rhombohedral ordered In0.6Al0.4P (11-20) (No. 160), 4.1 Å film / AM05 / calculated E_g^dir 2.121 eV; vs expt.: In0.6Al0.4P (alloy, P63mc): band gap 2.23 eV (nanostructure, 300 K, photoluminescence)
trigonal HfSSe (No. 164), 2D form, 2 layers / PBE+D3(BJ) / calculated E_g^dir 1.562 eV
w-boron nitride / HSEsol / calculated E_g^dir 9.831 eV; vs expt.: BN (hexagonal (h-BN), P63/mmc): smallest direct gap 6.4 eV (film, 300 K, photocurrent spectroscopy)
W2SSe3 (Pmn21), sheet, 2 layers / DFT (LDA) / calculated E_g^dir 1.260 eV